First-principles data

DFT-r2SCAN predicts that SrCuSF (P4/nmm) has a K/μ of 2.01, a longitudinal acoustic velocity of 4.97 km s⁻¹, a sound velocity vT (shear mode) of 2.72 km s⁻¹, a mean acoustic wave velocity of 3.03 km s⁻¹, a Debye temperature (ΘD) of 353 K and a theoretical minimum κL of 0.88 W/m·K.
DFT-r2SCAN gives Ti6CO3N2 (C2/m) (remark: metallic, and in good metals electrons carry most of the heat) a K/μ of 1.75, a longitudinal acoustic velocity of 9.07 km s⁻¹, a sound velocity vT (shear mode) of 5.17 km s⁻¹, a mean acoustic wave velocity of 5.74 km s⁻¹, a Debye temperature (ΘD) of 800 K and a theoretical minimum κL of 2.4 W/m·K.
r2SCAN+U gives ZnV2O4 (P1) a K/μ of 2.74, a longitudinal acoustic velocity of 7.38 km s⁻¹, a sound velocity vT (shear mode) of 3.65 km s⁻¹, a mean acoustic wave velocity of 4.10 km s⁻¹, a Debye temperature (ΘD) of 555 K and a theoretical minimum κL of 1.7 W/m·K.
DFT-r2SCAN gives YSc4As5 (Immm) (remark: metallic, and in good metals electrons carry most of the heat) a K/μ of 1.50, a longitudinal acoustic velocity of 5.80 km s⁻¹, a sound velocity vT (shear mode) of 3.45 km s⁻¹, a mean acoustic wave velocity of 3.82 km s⁻¹, a Debye temperature (ΘD) of 409 K and a theoretical minimum κL of 0.92 W/m·K.
DFT-r2SCAN predicts that CaNiAs2 (Cmcm) (remark: metallic, and in good metals electrons carry most of the heat) has a K/μ of 2.74, a longitudinal acoustic velocity of 4.78 km s⁻¹, a sound velocity vT (shear mode) of 2.37 km s⁻¹, a mean acoustic wave velocity of 2.66 km s⁻¹, a Debye temperature (ΘD) of 298 K and a theoretical minimum κL of 0.75 W/m·K.
DFT-r2SCAN gives Au3Ga2Bi (Pmmn) (remark: metallic, and in good metals electrons carry most of the heat) a K/μ of 3.32, a longitudinal acoustic velocity of 3.06 km s⁻¹, a sound velocity vT (shear mode) of 1.42 km s⁻¹, a mean acoustic wave velocity of 1.60 km s⁻¹, a Debye temperature (ΘD) of 173 K and a theoretical minimum κL of 0.43 W/m·K.
DFT-r2SCAN gives HfIr2Al3 (Pmc21) (remark: metallic, and in good metals electrons carry most of the heat) a K/μ of 2.23, a longitudinal acoustic velocity of 5.03 km s⁻¹, a sound velocity vT (shear mode) of 2.66 km s⁻¹, a mean acoustic wave velocity of 2.98 km s⁻¹, a Debye temperature (ΘD) of 354 K and a theoretical minimum κL of 0.92 W/m·K.
DFT-r2SCAN predicts that Mn4SnSe8 (R-3m) (remark: metallic, and in good metals electrons carry most of the heat) has a K/μ of 1.44, a longitudinal acoustic velocity of 3.54 km s⁻¹, a sound velocity vT (shear mode) of 2.12 km s⁻¹, a mean acoustic wave velocity of 2.35 km s⁻¹, a Debye temperature (ΘD) of 242 K and a theoretical minimum κL of 0.52 W/m·K.
DFT-r2SCAN gives Sr4Ti5Si4O22 (C2/m) a K/μ of 2.19, a longitudinal acoustic velocity of 7.43 km s⁻¹, a sound velocity vT (shear mode) of 3.96 km s⁻¹, a mean acoustic wave velocity of 4.42 km s⁻¹, a Debye temperature (ΘD) of 572 K and a theoretical minimum κL of 1.6 W/m·K.
DFT-r2SCAN predicts that K4SiO4 (P21/c) has a K/μ of 3.06, a longitudinal acoustic velocity of 4.62 km s⁻¹, a sound velocity vT (shear mode) of 2.20 km s⁻¹, a mean acoustic wave velocity of 2.48 km s⁻¹, a Debye temperature (ΘD) of 284 K and a theoretical minimum κL of 0.75 W/m·K.
DFT-r2SCAN gives Sc5Zn4Ga (P4/mmm) (remark: metallic, and in good metals electrons carry most of the heat) a K/μ of 1.65, a longitudinal acoustic velocity of 5.49 km s⁻¹, a sound velocity vT (shear mode) of 3.18 km s⁻¹, a mean acoustic wave velocity of 3.53 km s⁻¹, a Debye temperature (ΘD) of 397 K and a theoretical minimum κL of 0.94 W/m·K.
DFT-r2SCAN predicts that TaRuSi (Pnma) (remark: metallic, and in good metals electrons carry most of the heat) has a K/μ of 2.21, a longitudinal acoustic velocity of 5.96 km s⁻¹, a sound velocity vT (shear mode) of 3.17 km s⁻¹, a mean acoustic wave velocity of 3.54 km s⁻¹, a Debye temperature (ΘD) of 431 K and a theoretical minimum κL of 1.1 W/m·K. As measured, TaRuSi (orthorhombic TiFeSi type, Ima2) has a Debye temperature of 296 K (ceramic, calorimetric, low-temperature specific heat).